Simulation summary

Formula  Space group  Case  Functional  Remark  Result  lab value
Ag4CdO8Zn  #216  -  PBEsol  -  volume 12.9 Å³ per atom  -
CdMgO4Zn2  #65  -  PBEsol  -  calculated smallest direct gap 0.885 eV  -
HgS4Te2Zn5  #146  -  PBEsol  -  bulk modulus 64 GPa  -
orpiment (As2S3)  -  -  LDA  -  calculated band gap 1.70 eV  band gap 2.5 eV (monoclinic)
Sr2CaBr6  C2/m  -  HSE06+D3  -  calculated band gap 5.46 eV  -
C12H30I4N2  #12  at 1.5 GPa  r2SCAN  -  electron effective mass 2.04 electron masses  -
CrTe  #119  -  r2SCAN  not the ground state  volume 27.4 Å³ per atom  CrTe (P63/mmc): volume 21.31 Å³/atom (diffraction)
Ti5C4N  Immm  +0.75% biaxial strain in the (010) plane  GFN1-xTB (tight binding)  -  volume 9.8 Å³ per atom  -